We ran DFT-PBEsol on Lu₃N₂ (space group P-3m1, #164) and found that its basal-plane resistivity due to electron-phonon scattering at 300 K is 13.71 μΩ cm, its phonon-induced electrical resistivity in the c direction at 300 K is 81.07 μΩ cm, its EPC constant λ is 0.208 and its electron MFP at 300 K is 11.52 nm.
When HfZrSiP (space group R3m, #160) (lattice parameters set to HfZrAsP values) is calculated with DFT-r2SCAN (remark: doubtful), the basal-plane resistivity due to electron-phonon scattering at 300 K is 118.3 μΩ cm, the phonon-induced electrical resistivity in the c direction at 300 K is 171.5 μΩ cm, the EPC constant λ is 1.090 and the electron MFP at 300 K is 1.457 nm.
When NiTaP2 (space group P63/mmc) is calculated with DFT-r2SCAN, the basal-plane resistivity due to electron-phonon scattering at 300 K is 23.89 μΩ cm, the phonon-induced electrical resistivity in the c direction at 300 K is 9.570 μΩ cm, the EPC constant λ is 0.328 and the electron MFP at 300 K is 9.234 nm.
When D022 TaAl₃ (space group I4/mmm, #139) is calculated with DFT-r2SCAN (remark: doubtful), the basal-plane resistivity due to electron-phonon scattering at 300 K is 24.09 μΩ cm, the phonon-induced electrical resistivity in the c direction at 300 K is 25.69 μΩ cm, the EPC constant λ is 0.124 and the electron MFP at 300 K is 32.61 nm. Measurements on it find a resistivity of 141.9 μΩ cm.
When PdAg₃ (space group P6₃/mmc, #194) is calculated with DFT-r2SCAN, the basal-plane resistivity due to electron-phonon scattering at 300 K is 2.119 μΩ cm, the phonon-induced electrical resistivity in the c direction at 300 K is 1.903 μΩ cm, the EPC constant λ is 0.098 and the electron MFP at 300 K is 53.04 nm.
We ran DFT-r2SCAN on MgPd₂Ga (space group P6₃/mmc, #194) and found that its basal-plane resistivity due to electron-phonon scattering at 300 K is 8.013 μΩ cm, its phonon-induced electrical resistivity in the c direction at 300 K is 17.30 μΩ cm, its EPC constant λ is 0.364 and its electron MFP at 300 K is 11.59 nm.
When TiAgZnIn (space group P4mm) is calculated with DFT-r2SCAN, the basal-plane resistivity due to electron-phonon scattering at 300 K is 21.17 μΩ cm, the phonon-induced electrical resistivity in the c direction at 300 K is 22.58 μΩ cm, the EPC constant λ is 0.292 and the electron MFP at 300 K is 7.479 nm.
We ran DFT-r2SCAN on IrCuIn4 (space group P4/mmm) and found that its basal-plane resistivity due to electron-phonon scattering at 300 K is 9.889 μΩ cm, its phonon-induced electrical resistivity in the c direction at 300 K is 11.38 μΩ cm, its EPC constant λ is 0.424 and its electron MFP at 300 K is 10.50 nm.
When Ti₅TaAl₂C₄ (space group P3m1, #156) is calculated with DFT-r2SCAN, the basal-plane resistivity due to electron-phonon scattering at 300 K is 26.81 μΩ cm, the phonon-induced electrical resistivity in the c direction at 300 K is 103.1 μΩ cm, the EPC constant λ is 0.271 and the electron MFP at 300 K is 7.529 nm.
We ran DFT-r2SCAN on NbW₅V₂ (space group I4/mmm, #139) and found that its basal-plane resistivity due to electron-phonon scattering at 300 K is 4.595 μΩ cm, its phonon-induced electrical resistivity in the c direction at 300 K is 4.633 μΩ cm, its EPC constant λ is 0.213 and its electron MFP at 300 K is 18.92 nm.
When YScAs (space group P4/nmm, #129) is calculated with DFT-r2SCAN, the basal-plane resistivity due to electron-phonon scattering at 300 K is 32.74 μΩ cm, the phonon-induced electrical resistivity in the c direction at 300 K is 254.6 μΩ cm, the EPC constant λ is 0.327 and the electron MFP at 300 K is 4.183 nm.
We ran DFT-PBEsol on Y2ZrAl6 (space group P6/mmm) (on the lattice of Sc2ZrAl6) and found that its basal-plane resistivity due to electron-phonon scattering at 300 K is 30.09 μΩ cm, its phonon-induced electrical resistivity in the c direction at 300 K is 6.533 μΩ cm, its EPC constant λ is 0.218 and its electron MFP at 300 K is 12.53 nm.
We ran DFT-r2SCAN on RuPt₂Li (space group P4/mmm, #123) and found that its basal-plane resistivity due to electron-phonon scattering at 300 K is 11.45 μΩ cm, its phonon-induced electrical resistivity in the c direction at 300 K is 35.87 μΩ cm, its EPC constant λ is 0.471 and its electron MFP at 300 K is 5.345 nm.
We ran DFT-r2SCAN on Ti₅CuAl₄ (space group P4/mmm, #123) and found that its basal-plane resistivity due to electron-phonon scattering at 300 K is 19.29 μΩ cm, its phonon-induced electrical resistivity in the c direction at 300 K is 49.61 μΩ cm, its EPC constant λ is 0.329 and its electron MFP at 300 K is 5.418 nm.
We ran DFT-r2SCAN on TaReSi (space group P-62m) (remark: doubtful) and found that its basal-plane resistivity due to electron-phonon scattering at 300 K is 259.8 μΩ cm, its phonon-induced electrical resistivity in the c direction at 300 K is 93.54 μΩ cm, its EPC constant λ is 1.830 and its electron MFP at 300 K is 1.503 nm. When TaReSi (orthorhombic TiFeSi type, Ima2) is measured, the electron–phonon coupling constant is 0.63 (ceramic, by McMillan's formula, specific heat and Tc).
We ran DFT-PBEsol on ZrAlC (space group P4/nmm, #129) and found that its basal-plane resistivity due to electron-phonon scattering at 300 K is 13.85 μΩ cm, its phonon-induced electrical resistivity in the c direction at 300 K is 23.51 μΩ cm, its EPC constant λ is 0.529 and its electron MFP at 300 K is 7.550 nm.